Computed values

## ordered Sn₁.₅Ge₁.₅N₄ (R3)
DFT-PBEsol results
remark: doubtful
a-axis length: 10.06 Å

## Sn₃GeSi₂N₈ (Pm), under biaxial strain of -1.5% in the (001) plane
DFT-PBEsol results
a-axis length: 8.048 Å
b lattice parameter: 3.126 Å
unit cell dimension c: 8.316 Å
crystal density: 5.329 g/cc
avg. NN distance rNN: 1.830 Å
distance from tin to the closest atom in its first coordination shell: 1.980 Å

## PtSnVSe₆ (P3m1), under biaxial strain of +2% in the (0001) plane
rev-vdW-DF2 results
a-axis length: 3.795 Å
unit cell dimension c: 16.47 Å
crystal density: 6.777 g/cc
avg. NN distance rNN: 2.613 Å
distance from platinum to the closest atom in its first coordination shell: 2.539 Å
longest Pt bond length in the first coordination shell: 2.540 Å

## As₄MnOs₂O₁₄ (P1̄)
PBE+U results
a-axis length: 5.316 Å
b lattice parameter: 6.991 Å
unit cell dimension c: 7.881 Å

## Mg₂AsBr (R3m), under 4 GPa
DFT-PBE results
a-axis length: 4.316 Å
unit cell dimension c: 19.39 Å
crystal density: 3.240 g/cc
avg. NN distance rNN: 2.522 Å
distance from magnesium to the closest atom in its first coordination shell: 2.442 Å
longest Mg bond length in the first coordination shell: 2.494 Å

## ZrMoSe3Te (P3m1), -2.4% biaxial strain in the (0001) plane
r2SCAN+rVV10 results
a-axis length: 3.438 Å
unit cell dimension c: 13.65 Å
crystal density: 6.559 g/cc
avg. NN distance rNN: 2.640 Å
distance from tellurium to the closest atom in its first coordination shell: 2.929 Å
longest Te bond length in the first coordination shell: 2.929 Å

## ordered WSe₁.₇₅Te₀.₂₅ (Pm), under biaxial strain of +1.6% in the (001) plane
r2SCAN+D3(BJ) results
a-axis length: 5.850 Å
b lattice parameter: 3.381 Å
unit cell dimension c: 13.18 Å
crystal density: 9.020 g/cc
avg. NN distance rNN: 2.556 Å
distance from tellurium to the closest atom in its first coordination shell: 2.710 Å

## PtPdGeSi (Pm)
DFT-PBEsol results
a-axis length: 5.675 Å
b lattice parameter: 3.573 Å
unit cell dimension c: 6.062 Å
crystal density: 10.87 g/cc
avg. NN distance rNN: 2.458 Å

## ZrSi₂O₆ (C222), under 3 GPa
DFT-PBEsol results
a-axis length: 5.142 Å
b lattice parameter: 9.783 Å
unit cell dimension c: 5.969 Å
crystal density: 2.692 g/cc
avg. NN distance rNN: 1.649 Å
average Zr-site bond length (4 nearest neighbors): 1.936 Å

## Pb₃S₂Se (P3̄m1)
DFT-PBEsol results
a-axis length: 4.219 Å
unit cell dimension c: 20.69 Å
crystal density: 7.964 g/cc
avg. NN distance rNN: 2.977 Å
distance from sulfur to the closest atom in its first coordination shell: 2.956 Å
longest S bond length in the first coordination shell: 2.961 Å

## ordered HgCl₀.₅I₀.₅ (I4mm)
DFT-r2SCAN results
a-axis length: 4.853 Å
unit cell dimension c: 11.35 Å
crystal density: 7.000 g/cc
avg. NN distance rNN: 2.561 Å

## Sn₆Cr₆Gd (Cmmm)
PBE+U results
a-axis length: 5.495 Å
b lattice parameter: 9.800 Å
unit cell dimension c: 9.168 Å

## Rh₂LiAs (Fm3̄m)
DFT-PBEsol results
a-axis length: 5.857 Å
crystal density: 9.508 g/cc
avg. NN distance rNN: 2.536 Å
distance from arsenic to the closest atom in its first coordination shell: 2.536 Å
longest As bond length in the first coordination shell: 2.536 Å

## Ag3Cu3SnSb (Pmm2)
DFT-PBEsol results
a-axis length: 4.460 Å
b lattice parameter: 5.796 Å
unit cell dimension c: 5.074 Å
crystal density: 9.556 g/cc
avg. NN distance rNN: 2.759 Å

## ordered Ge₂.₅Si₀.₅N₄ (R3̄m), under biaxial strain of +2.25% in the (112̄0) plane
DFT-PBE results
a-axis length: 5.914 Å
unit cell dimension c: 14.57 Å
crystal density: 5.769 g/cc
avg. NN distance rNN: 1.956 Å
distance from silicon to the closest atom in its first coordination shell: 1.952 Å
longest Si bond length in the first coordination shell: 1.968 Å

## alpha-SnO (P4/nmm), +2.4% uniaxial strain along [001]
PBE+D3(BJ) results
a-axis length: 3.832 Å
unit cell dimension c: 4.862 Å
crystal density: 6.267 g/cc
avg. NN distance rNN: 2.244 Å
distance from tin to the closest atom in its first coordination shell: 2.244 Å
longest Sn bond length in the first coordination shell: 2.244 Å
lab value: unstrained SnO (P4/nmm): a = 3.8, c = 4.84 Å, density 6.45 g/cm³ (given as specific gravity)

## Sn4SSeTe2 (Pm), +1.6% biaxial strain in the (001) plane
DFT-r2SCAN results
a-axis length: 6.602 Å
b lattice parameter: 4.259 Å
unit cell dimension c: 8.796 Å
crystal density: 5.647 g/cc
avg. NN distance rNN: 2.779 Å
distance from tellurium to the closest atom in its first coordination shell: 2.976 Å

## V2HfTa2C5 (Immm), -0.8% biaxial strain in the (010) plane
DFT-r2SCAN results
a-axis length: 3.081 Å
b lattice parameter: 4.424 Å
unit cell dimension c: 15.32 Å
crystal density: 11.17 g/cc
avg. NN distance rNN: 2.133 Å
distance from tantalum to the closest atom in its first coordination shell: 2.155 Å

## Ni₄PdPtFe₂ (Pmmm), under biaxial strain of -2% in the (001) plane
DFT-PBEsol results
a-axis length: 3.539 Å
b lattice parameter: 3.555 Å
unit cell dimension c: 7.410 Å
crystal density: 11.54 g/cc
avg. NN distance rNN: 2.508 Å
distance from iron to the closest atom in its first coordination shell: 2.508 Å

## Ta₂YScO₈ (C2)
DFT-PBE results
a-axis length: 6.899 Å
b lattice parameter: 10.89 Å
unit cell dimension c: 5.027 Å
crystal density: 7.248 g/cc
avg. NN distance rNN: 1.963 Å
interaxial angle β in the conventional cell: 130.8 degrees

## ordered Ge₀.₅Si₀.₅O₂ (Cmmm), under uniaxial strain of +3% in the [100] direction
DFT-r2SCAN results
a-axis length: 6.229 Å
b lattice parameter: 6.130 Å
unit cell dimension c: 2.749 Å
crystal density: 5.212 g/cc
avg. NN distance rNN: 1.820 Å
distance from silicon to the closest atom in its first coordination shell: 1.781 Å

## gamma-AgI
DFT-PBE results
a-axis length: 6.628 Å
crystal density: 5.356 g/cc
avg. NN distance rNN: 2.870 Å
distance from iodine to the closest atom in its first coordination shell: 2.870 Å
longest I bond length in the first coordination shell: 2.870 Å
lab value: a = 6.504 Å (miersite, zincblende), density 5.67 g/cm³ (miersite, calculated from X-ray cell)

## ZnLiPO₄ (I4̄), under uniaxial strain of +2% in the [001] direction
DFT-PBEsol results
a-axis length: 4.684 Å
unit cell dimension c: 7.569 Å
crystal density: 3.346 g/cc
avg. NN distance rNN: 1.673 Å
distance from lithium to the closest atom in its first coordination shell: 1.988 Å
longest Li bond length in the first coordination shell: 1.988 Å

## CrMo₂As (I222)
DFT-PBE results
a-axis length: 4.967 Å
b lattice parameter: 9.748 Å
unit cell dimension c: 9.770 Å